tungsten telluride (WTe2), phosphorus dopant on a tellurium site (P_Te) in a sheet, 1 of 24 replaced
functional: PBEsol
remark: doubtful
vacuum work function: 4.74 eV

Hf3Co2Si3 (Cmcm), Ti substituting for Hf (15-fold site), 16.7% Ti
functional: r2SCAN
a-axis length: 3.805 Å
b: 9.829 Å
cell parameter along the c axis: 12.60 Å
mean dopant-site bond length (CN = 15): 2.998 Å
per-atom volume change ΔV/V_0: -1.532 %

CsCl-type LiAg (Pm-3m), (110) surface, 13.5 Å film
functional: PBE
near-Fermi-level density of states (DOS, window half-width ≈ 0.2 eV): 0.320 states/eV per atom

Al2In2P2AsSb (Pmm2)
functional: BLYP
excess enthalpy over a mechanical mixture of Pmm2 In4P2AsSb and Pmm2 Al4P2AsSb: 22.25 meV atom⁻¹

ordered W0.5Mo0.5Si2 (C2/m, #12)
functional: LDA
B_0: 231 GPa

dhcp Al (0001) (P63/mmc, #194), film thickness 4.7 Å
functional: r2SCAN
vacuum work function: 4.19 eV
experimental value: Al (phase not stated): work function = 4.2 eV (average over surfaces)

ordered MoSe0.75S0.25Te, 2D sheet
functional: GLLB-SC
remark: doubtful
directionally averaged hole effective mass (harmonic mean): 0.848 m0

ordered Hf0.5Zr0.5S2 (P2/m, #10), 2D sheet, 3-layer stack
functional: PBE0+D3(BJ)
valence band maximum below the vacuum level: 7.31 eV

ordered PbS0.8Te0.2 (110) (C2/m, #12), film thickness 8.2 Å
functional: PET-OMat-S (machine-learned potential)
E_surf: 0.29 J m-2

LiFeP (P4/nmm), (100) surface, 9.2 Å film
functional: r2SCAN+rVV10
remark: doubtful
vacuum work function: 4.35 eV

tetradymite-type Bi2Te2Se, 2D sheet, 2-layer stack
functional: vdW-DF2
E_vac − E_CBM: 4.99 eV

ordered Mg0.5Zn0.5Te (11-20) (P3m1, #156), film thickness 8.9 Å
functional: PBE
valence band maximum below the vacuum level: 5.61 eV

strontium cadmium zinc arsenide (SrCdZnAs2) (P3m1, #156), neutral antisite arsenic on the cadmium sublattice (As_Cd), 45-atom supercell, referenced to the pure elements
functional: PBE+D3(BJ)
remark: doubtful: it includes the strain energy of another functional's geometry
formation energy: 1.65 eV

ordered GeS0.5Se0.5 (Pmc21, #26), 2D sheet, 2-layer stack
functional: HSE06@PBE
calculated minimum vertical band gap: 1.717 eV
experimental value: bulk GeS0.5Se0.5 (alloy, Pnma): smallest direct gap = 1.38 eV (polarised absorption and photoreflectance)

ordered Hg0.5Mg0.5Te (11-20) (R3m, #160), film thickness 9.2 Å
functional: SevenNet-0+D3(BJ) (machine-learned potential)
E_surf: 0.36 J m-2

C40 VSi2 (0001), film thickness 12.6 Å
functional: r2SCAN
near-Fermi-level density of states (DOS, window half-width ≈ 0.2 eV): 0.403 states/eV per atom
degree of spin polarisation around E_F: -3.38 %
largest atomic spin magnetic moment: 1.329 μB